{"compound": "Hf3Co2Pt2Si5", "space_group": "Pmm2", "method": "MACE-MPA-0 (machine-learned potential)", "min. optical phonon freq. at Γ (imag. as negative) [cm-1]": 67.93}
{"compound": "Rb2CaSe2O8", "space_group": "No. 166", "method": "DSH", "calculated band gap [eV]": 8.56}
{"compound": "4H-zinc sulfide", "system": "shear strain of +1.8% between the [0001] and [1-100] directions", "method": "GLLB-SC", "me* [m_e]": 0.20, "measured": "unstrained ZnS (phase not stated): electron mass 0.28 m_e (300 K)"}
{"compound": "FeRh2Al4", "space_group": "No. 139", "method": "r²SCAN", "mass density [g cm⁻³]": 6.220, "mean distance to the closest neighbouring atom [Å]": 2.521, "lattice constant a [Å]": 5.801, "c-axis length [Å]": 5.863, "⟨d⟩ from the Rh site to its 8 NNs [Å]": 2.521}
{"compound": "Ag8Al3Ga3", "space_group": "No. 6", "system": "Pm configuration, 67% heteroatomic pairs", "method": "r2SCAN+D4+SOC", "remark": "doubtful: it includes the strain energy of another functional's geometry", "enthalpy of formation [eV/atom]": 0.00}
{"compound": "InZnVF6", "space_group": "No. 149", "system": "ferromagnetically ordered", "method": "WC", "maximum atom-resolved spin moment [μB]": 1.825}
{"compound": "Pd3Au3In2", "space_group": "No. 47", "method": "HSE", "remark": "doubtful: the k-mesh, or the interpolation on it, may be too coarse", "DOS near EF (about ±0.2 eV) [states/eV per atom]": 0.222}
{"compound": "VSn4S8Se2", "space_group": "P3m1", "method": "HSE", "magnetic moment [μ_B/atom]": 0.07}
{"compound": "ZrSi2", "space_group": "P6422", "system": "on the lattice of TaSi2", "method": "r²SCAN", "B0 [GPa]": 232}
{"compound": "Pd7AuIn4", "space_group": "No. 187", "method": "PET-OMat-S (machine-learned potential)", "B0 [GPa]": 123}
{"compound": "SrPtCuGa2", "space_group": "No. 129", "system": "+0.5% (001) biaxial strain", "method": "r2SCAN+D3(BJ)-ATM", "remark": "doubtful", "DOS near EF (about ±0.2 eV) [states/eV per atom]": 0.465}
{"compound": "ScS2", "space_group": "No. 12", "method": "TASK", "calculated minimum direct band gap [eV]": 2.357}
{"compound": "CsCuAs", "space_group": "No. 12", "system": "-1% (100) biaxial strain", "method": "HSE12s", "volume [Å^3/atom]": 31.7}
{"compound": "CuNiO2", "space_group": "No. 98", "system": "+2% (100) biaxial strain", "method": "HISS", "DOS near EF (about ±0.2 eV) [states/eV per atom]": 0.323, "strain energy Es [meV per atom]": 4.913, "mean in-plane normal stress in the tension-positive convention [GPa]": 4.251}
{"compound": "CdZr3S", "space_group": "No. 63", "method": "r²SCAN", "volume [Å^3/atom]": 21.0}
{"compound": "Na2CuSbS4", "space_group": "No. 25", "method": "HSE", "maximum atom-resolved spin moment [μB]": 0.494}
{"compound": "EuAgTeF", "space_group": "No. 129", "method": "r2SCANh", "maximum atom-resolved spin moment [μB]": 6.617}
{"compound": "Pb5S2I6", "space_group": "No. 12", "method": "rev-vdW-DF2", "volume [Å^3/atom]": 36.1, "measured": "volume 35.26 Å³/atom (diffraction)"}
{"compound": "C4H4N8", "space_group": "No. 14", "system": "at p = 6 GPa", "method": "rVV10", "volume [Å^3/atom]": 8.4, "measured": "C4H4N8 (P21/c) at ambient pressure: volume 10.18 Å³/atom (100 K, diffraction)"}
{"compound": "SnSi3C2Ge2", "space_group": "Cm", "system": "at 6 GPa", "method": "WC", "volume [Å^3/atom]": 15.4}
{"compound": "ZnBeSeTe", "space_group": "No. 156", "method": "GGA-PBEsol", "enthalpy of formation [eV/atom]": -0.47}
{"compound": "Sr2MnO3", "space_group": "No. 15", "method": "PET-OMat-S (machine-learned potential)", "remark": "not the ground state", "volume [Å^3/atom]": 16.5}
{"compound": "quartz (silica)", "space_group": "No. 154", "system": "shear strain of +2.4% between the [11-20] and [0001] directions", "method": "HSE", "mean distance to the closest neighbouring atom [Å]": 1.609, "shortest O–X distance (X in the first shell) [Å]": 1.606, "longest O–X distance (X = first-shell neighbor) [Å]": 1.615}
{"compound": "Sc3Zr2N4", "space_group": "No. 166", "method": "GGA-PBEsol", "DOS near EF (about ±0.2 eV) [states/eV per atom]": 0.325}
{"compound": "Ti2RuC", "space_group": "No. 194", "method": "PET-OMat-S (machine-learned potential)", "remark": "without LO-TO splitting", "highest-frequency Γ mode without LO–TO splitting [cm-1]": 580}
{"compound": "Co2ZrSi2", "space_group": "I4/mmm", "system": "-3% uniaxial strain along [100], other dimensions held", "method": "TPSS", "calculated band gap [eV]": 0.00}
{"compound": "InAlBSb3", "space_group": "No. 9", "method": "LDA", "volume [Å^3/atom]": 25.8}
{"compound": "Fe6Cu3PdIr2", "space_group": "No. 123", "method": "PET-OMat-S (machine-learned potential)", "volume [Å^3/atom]": 12.7}
{"compound": "Mg2InSbO6", "space_group": "No. 146", "system": "uniaxial [0001] strain of -2%", "method": "r²SCAN", "median optical excitation energy [eV]": 9.912, "strain energy Es [meV per atom]": 3.359, "σ_uniaxial (tensile > 0) [GPa]": -4.491}
{"compound": "YZn2SbO6", "space_group": "R3", "method": "GGA-PBEsol", "remark": "doubtful", "hole effective mass (harmonic mean over directions) [m_e]": 4.039}
{"compound": "RuAg2O2F4", "space_group": "No. 12", "method": "AM05", "volume [Å^3/atom]": 17.1}
{"compound": "AuAgCu6In4", "space_group": "No. 156", "method": "GGA-PBEsol", "spectral reflectance at 589 nm [%]": 68.68, "real refractive index (589 nm)": 2.283, "optical extinction coefficient at a wavelength of 589 nm": 4.287, "optical extinction coefficient at a wavelength of 193 nm": 1.864}